First-principles data

Formula & Symmetry & Case & Theory & Remark & Result & experimental value \\
\hline
PtBi2 & P31m & (10-10) surface, 11.6 Å film & GGA-PBE & - & work function 3.97 eV & - \\
Sn2SiGe5 & Cm & - & r²SCAN & - & density of states within about 0.4 eV of the Fermi level 0.062 states/eV per atom & - \\
trigonal GaAl2N3 & P3m1 & neutral N-site vacancy (next to 4 Al), supercell size: 24 atoms & HSE & doubtful & calculated widest gap near the Fermi level 2.425 eV; net spin moment of the cell 0.500 μB; largest spin moment on one atom 0.037 μB & GaAl2N3 (alloy, P63mc): band gap = 4.87 eV (film, optical transmittance and reflectance) \\
PtPdGe2 & Pmc21 & (010) surface, 18.8 Å film & GGA-PBE & - & mean distance to the nearest neighbour 2.501 Å; distance between the film's outermost nuclei 17.44 Å; shortest distance between two atoms 2.460 Å & - \\